Calculated properties

Ir4NaSb12 (Im-3); G₀W₀@r²SCAN; excited-electron lifetime at 2 eV from one-shot GW: 8.4 fs; mean free path for inelastic scattering of 2 eV electrons at the G0W0 level: 3.3 nm; mean free path for inelastic scattering of 5 eV electrons at the G0W0 level: 1.2 nm; inelastic lifetime τ of 2 eV holes in the G0W0 approximation: 12.9 fs; hot-hole inelastic mean free path λ_h at 2 eV from one-shot GW: 3.5 nm
CdHg2Te3 (Cc); r²SCAN; shear elastic modulus: 14 GPa; Young's modulus: 37 GPa
Zn4SeS3 (P-43m); r²SCAN; electron-phonon coupling strength calculated with r2SCAN at a hole concentration of 0.1 per atom: 0.20; Allen–Dynes log-average phonon frequency (0.1 holes/atom, r2SCAN): 14.4 meV; superconducting T_c from an anisotropic r2SCAN calculation at a hole concentration of 0.1 per atom: 0.0 K; r2SCAN-calculated critical temperature for superconductivity at a hole doping level of 0.1 per atom: 0.0 K
Ta2B (I4/mcm); r²SCAN, from the Fermi surface; direction-averaged plasma frequency: 4.60 eV
Ga3Co (P42/mnm); isotropic Eliashberg theory in r²SCAN; superconducting critical temperature T_c from the isotropic Eliashberg equations: 0.3 K
Sc4MnS7 (Cm); HSE06; theoretical minimum vertical gap between the valence and conduction bands: 1.65 eV
W2Ba2N5(111) (C2/m); r²SCAN+rVV10; E_surf: 0.9 J/m^2
CaLa2CoO6 (R-3); r²SCAN+U (remark: the magnetic order is undecided); maximum atomic magnetic moment μ_max: 1.01 μB; spontaneous magnetization: 0.09 T; energy gain of the FM state over the most stable alternative spin configuration: 0.0 meV per magnetic atom
Be2ZnSe3(101) (Cc); r²SCAN+rVV10; E_surf: 0.6 J/m^2
GaSr2SbO6(10-14) (R-3); r²SCAN; E_surf: 1.4 J/m^2
La2Ni4ZnSi3 (P-4m2), (103) surface, no spin; r²SCAN; E_surf: 1.3 J/m^2
TaDyO4 (P-1); HSE06 (remark: 4f levels left out); theoretical minimum vertical gap between the valence and conduction bands: 5.51 eV; theoretical electronic band gap E_g with SOC included: 5.27 eV
Pt2LuSi2(101) (I4/mmm); r²SCAN; E_surf: 1.4 J/m^2
Mg2CdZn2Se5 (Imm2); r²SCAN+rVV10; shear elastic modulus: 20 GPa; Young's modulus: 54 GPa
In2V2O7 (C2/m), (110) surface; r²SCAN; E_surf: 0.9 J/m^2
pyrochlore Ti2Tb2O7; r²SCAN; bulk modulus K: 207 GPa [experiment: bulk modulus = 206.3 GPa (single crystal, 300 K, resonant ultrasound spectroscopy)]